At the revPBE+D3 level, chalcopyrite silver aluminum ditelluride shows a lattice constant a of 6.310 Å and a lattice constant c of 11.866 Å. Experimentally, it has a = 6.3, c = 11.84 Å (chalcopyrite, 298 K). According to DFT (r2SCAN), CsTmZnTe₃ (Cmcm) has a lattice constant a of 4.378 Å, a lattice constant b of 17.109 Å and a lattice constant c of 11.591 Å. In the lab, it shows a = 4.347, b = 16.712, c = 11.516 Å (153 K, diffraction, on the paper's own axes).